Calculated properties

Within SevenNet-0 (machine-learned potential), ordered Mg<sub>0.4</sub>Hg<sub>0.6</sub>Te (space group I-4m2) (+0.8% isotropic strain within the (001) plane) is found to have a volume of 36.2 Å^3/atom. vanadium(IV) telluride (space group Pa-3) was studied in r²SCAN+rVV10, where its volume equals 25.7 Å^3/atom. In the lab, VTe2 (C2/m) shows a volume of 24.47 Å³/atom (diffraction). V<sub>3</sub>Pd (space group Pm-3m) was studied in PET-OMat-S (machine-learned potential), where its volume equals 14.0 Å^3/atom. In the lab, V3Pd (Pm-3n) shows a volume of 13.96 Å³/atom (diffraction). Within PET-MAD-S 1.6 (machine-learned potential), Mg<sub>2</sub>Y<sub>6</sub>N (space group Fm-3m) is found to have a volume of 26.5 Å^3/atom. Within PBEsol, ScNiZnAl (space group F-43m) is found to have a volume of 14.4 Å^3/atom. Hf<sub>3</sub>IrHg<sub>2</sub>Al<sub>3</sub> (space group P-62m) (at 12 GPa) was studied in SCAN+rVV10, where its volume equals 16.7 Å^3/atom. Within SCAN, ZrPdAuPb (space group F-43m) is found to have a volume of 19.5 Å^3/atom. In3Ga2As3Sb2 (space group Imm2) (+1.5% uniaxial strain along [010]) was studied in PBEsol, where its volume equals 28.5 Å^3/atom. Within GFN1-xTB (tight binding), Nb<sub>11</sub>Ta (space group Cmmm) is found to have a volume of 18.8 Å^3/atom. Within SevenNet-0 (machine-learned potential), CoPd3Ni3 (space group R3m) is found to have a volume of 13.0 Å^3/atom. Within SevenNet-l3i5 (machine-learned potential), ε-dititanium nitride (+2.4% isotropic strain within the (110) plane) is found to have a volume of 12.8 Å^3/atom. Measurements on unstrained Ti2N (P42/mnm) find a volume of 12.37 Å³/atom (diffraction). Within SevenNet-l3i5 (machine-learned potential), Ti<sub>6</sub>CoCu (space group I4/mmm) is found to have a volume of 15.5 Å^3/atom. Pu (space group Fddd) was studied in MACE-MPA-0 (machine-learned potential), where its volume equals 17.7 Å^3/atom. In experiments on Pu (P21/m), the volume is 20.03 Å³/atom (diffraction). β-hafnium metal was studied in r2SCAN, where its volume equals 22.2 Å^3/atom. Measurements on Hf (P63/mmc) find a volume of 22.35 Å³/atom (diffraction). Co<sub>4</sub>Pd (space group I4/mmm) was studied in PET-OMat-S (machine-learned potential), where its volume equals 11.8 Å^3/atom. Within PBEsol, Li3AsSSe3 (space group Cm) (Cm order with 50% unlike pairs) is found to have a volume of 22.4 Å^3/atom. Within HISS, Sr<sub>4</sub>Zn<sub>3</sub>Ga (space group Pmm2) is found to have a volume of 32.5 Å^3/atom. LaIn<sub>2</sub>O<sub>4</sub> (space group Cmcm) was studied in PBEsol, where its volume equals 14.2 Å^3/atom. Within r2SCAN, CaLi (space group Pm-3m) is found to have a volume of 32.1 Å^3/atom. Within r²SCAN+SOC, ordered Mg<sub>0.25</sub>Zn<sub>0.75</sub>Te (space group P-43m) is found to have a volume of 29.9 Å^3/atom. Within PET-OMAD-S (machine-learned potential), Ca<sub>2</sub>LaAgSe<sub>4</sub> (space group Cmmm) is found to have a volume of 25.4 Å^3/atom. IrPb<sub>2</sub> (space group Fm-3m) was studied in PBEsol, where its volume equals 23.8 Å^3/atom. Pb<sub>3</sub>MgHg<sub>2</sub>Te<sub>6</sub> (space group Cmmm) was studied in PBEsol, where its volume equals 30.1 Å^3/atom. Within rev-vdW-DF2, sulphur (space group C2/c) (at 1.5 GPa) is found to have a volume of 22.2 Å^3/atom. As measured, S (C2/c) at ambient pressure has a volume of 25.31 Å³/atom (163 K, diffraction).